Calculated properties

trigonal HfPt2Se4Te2 (P-3m1) by rVV10 (remark: doubtful) -> density of states within about 0.2 eV of the Fermi level 0.316 states/eV per atom
hexagonal VIr3 (P63/mmc) by PBEsol -> volume 13.6 Å³/atom; vs experiment: VIr3 (Pm-3m): volume = 13.85 Å³/atom (diffraction)